First-principles data

Calculations on Ba<sub>3</sub>SrNi<sub>2</sub>Bi<sub>2</sub>O<sub>12</sub> (space group P-4m2) with r²SCAN yield a formation energy per atom of -1.91 eV per atom. Calculations on CSe<sub>2</sub> (space group P-3m1) with LDA yield a N(E) within ~0.4 eV of E<sub>F</sub> of 0.522 states/eV per atom and an energy per atom referenced to the Pbcn structure of 444.4 meV per atom. With r²SCAN, we obtain for LiAs<sub>3</sub>O<sub>8</sub> (space group C2/m) (biaxially strained by -3% in the (001) plane) (remark: doubtful) an orientationally averaged effective hole mass (harmonic average) of 2.252 m₀. With MACE-MPA-0 (machine-learned potential), we obtain for CuIrAl<sub>10</sub> (space group Pmmm) (under +6.75% shear between [010] and [001]) a strain energy of 5.746 meV per atom and a shear component of the stress tensor of 1.760 GPa. Calculations on YSc<sub>2</sub>Hf<sub>3</sub>N<sub>6</sub> (space group C2/m) (biaxially strained by +2% in the (010) plane) with r²SCAN yield a lattice parameter a of 5.699 Å, a lattice parameter b of 9.583 Å, a lattice constant c of 5.730 Å, a density ρ of 8.978 g/cm3, an average nearest-neighbor distance ⟨d<sub>NN</sub>⟩ of 2.252 Å and a distance from nitrogen to the closest atom in its first coordination shell of 2.209 Å. With r²SCAN+D3(BJ), we obtain for C<sub>10</sub>H<sub>12</sub>N<sub>2</sub> (space group P2<sub>1</sub>/c) an electron effective mass m* of 1.44 m₀. Calculations on L12 Fe<sub>3</sub>Ge with MACE-MPA-0 (machine-learned potential) yield a V/N of 12.2 Å^3/atom. When Fe3Ge (P63/mmc) is measured, the volume is 12.21 Å³/atom (diffraction). Calculations on CaMoO<sub>4</sub> (space group I4<sub>1</sub>/a) (16 GPa) with r²SCAN (remark: doubtful) yield an orientationally averaged effective hole mass (harmonic average) of 2.818 m₀. With PBEsol, we obtain for In<sub>5</sub>PBi<sub>2</sub>Sb<sub>2</sub> (space group I-4m2) a formation energy per atom of -0.01 eV per atom. With HSE06, we obtain for MgMnRu<sub>2</sub> (space group R-3m) a N(E) within ~0.4 eV of E<sub>F</sub> of 0.611 states/eV per atom, a near-E<sub>F</sub> spin polarization of -25.28 % and a max. atomic spin moment m<sub>s</sub> of 4.074 μ_B. With HSE06, we obtain for AuHf3N (space group Pm-3m) (-2% biaxial strain parallel to (110)) a N(E) within ~0.2 eV of E<sub>F</sub> of 0.364 states/eV per atom. With r²SCAN, we obtain for Zn<sub>3</sub>Cd<sub>2</sub>S<sub>2</sub>Te<sub>3</sub> (space group Cm) a V/N of 27.1 Å^3/atom. With MS-PBEl, we obtain for LaNi<sub>2</sub>In (space group R-3m) a N(E) within ~0.2 eV of E<sub>F</sub> of 0.732 states/eV per atom and an average band velocity magnitude at E<sub>F</sub> of 4.012 10⁵ m/s. With PBEsol+DMFT, we obtain for Co2Fe2Ni3 (space group Cm) a largest lasting magnetic moment of any d shell in the paramagnetic regime of 2.209 μ_B and an instantaneous d-shell moment (maximum over sites) of 2.573 μ_B. Calculations on ZrTiGe<sub>2</sub>Se<sub>2</sub> (space group P4mm) with PBEsol yield a V/N of 17.6 Å^3/atom. With PBEsol+DMFT, we obtain for Y3CoAg2 (space group P4/mmm) a largest lasting magnetic moment of any d shell in the paramagnetic regime of 0.560 μ_B, an instantaneous d-shell moment (maximum over sites) of 1.514 μ_B and a mass enhancement m*/m of 1.464. With GW (G0W0 from PBE), we obtain for ordered In<sub>0.5</sub>Al<sub>0.5</sub>P (space group P-4m2) (+2% uniaxial deformation along [001]) a computed band gap of 2.15 eV. Experimentally, In0.5Al0.5P (zincblende random alloy, F-43m) has a smallest direct gap of 2.6 eV (film, low-temperature optical absorption). With BEEF-vdW, we obtain for TaV5Rh2 (space group P-4m2) a V/N of 14.3 Å^3/atom. Calculations on C<sub>2</sub>H<sub>12</sub>F<sub>6</sub>N<sub>2</sub>Si (space group C2/c) (3 GPa) with HSE06+D3(BJ) (remark: doubtful: this method may have relaxed the cell to another structure than the given one) yield a computed E<sub>g</sub>^dir of 9.497 eV and an orientationally averaged effective hole mass (harmonic average) of 6.351 m₀. Calculations on PbZnTe<sub>2</sub> (space group R3m) with rVV10 yield a V/N of 35.8 Å^3/atom. Calculations on C<sub>7</sub>H<sub>7</sub>Cl<sub>2</sub>CuN<sub>7</sub> (space group P-1) with rVV10 (remark: without LO-TO splitting) yield a highest Γ-point phonon frequency of 3102 1/cm. Calculations on BeSe (space group P-3m1) with rev-vdW-DF2 yield a shear modulus (VRH average) of 20.37 GPa, a Hill-averaged Young's modulus of 51.41 GPa, a C<sub>11</sub> of 135.1 GPa, a C<sub>12</sub> of 35.78 GPa and a C<sub>13</sub> of 5.17 GPa. With PET-OMat-S (machine-learned potential), we obtain for Ga<sub>5</sub>NAs<sub>4</sub> (space group Imm2) a bulk elastic modulus of 68 GPa. With r²SCAN, we obtain for LaRhP (space group P63/mmc) a lowest Γ-point phonon frequency excluding acoustic modes (imaginary reported as negative) of 42.77 1/cm. Calculations on InSb (space group Pmna) (+3% uniaxial deformation along [001]) with PBEsol (remark: doubtful) yield a strain energy of 6.675 meV per atom. With PBEsol, we obtain for Nb<sub>2</sub>MoAl<sub>7</sub>Co (space group Cm) a θ<sub>D</sub> from elastic constants of 507.4 K. Calculations on ScCu<sub>3</sub>P<sub>2</sub> (space group P-3m1) with PBEsol yield a V/N of 13.5 Å^3/atom. Calculations on LaGdNi<sub>4</sub>Ga<sub>2</sub> (space group P-6m2) with r²SCAN yield an isotropic aggregate V<sub>S</sub> of 2.128 km s⁻¹ and a θ<sub>D</sub> from elastic constants of 274.0 K. Calculations on MnRu5Si4 (space group P4/mmm) with MS-B86bl (remark: not the ground state) yield a computed band gap of 0.00 eV. Calculations on ScIrCo<sub>2</sub> (space group P4/mmm) (cell parameters taken from ScIrRh<sub>2</sub>) with HSE06 yield a magnetization M of 0.90 μB per atom. Calculations on PdS (space group P6<sub>3</sub>/mmc) (biaxially strained by -1% in the (0001) plane) with PBEsol yield a N(E) within ~0.2 eV of E<sub>F</sub> of 0.491 states/eV per atom, a strain energy of 1.620 meV per atom and a direction-averaged in-plane stress σ<sub>ip</sub> (positive for tension) of -1.621 GPa. With LDA, we obtain for MnAg<sub>3</sub>Se<sub>4</sub> (space group I-42m) (in the ferromagnetic phase) a magnetization M of 0.27 μB per atom.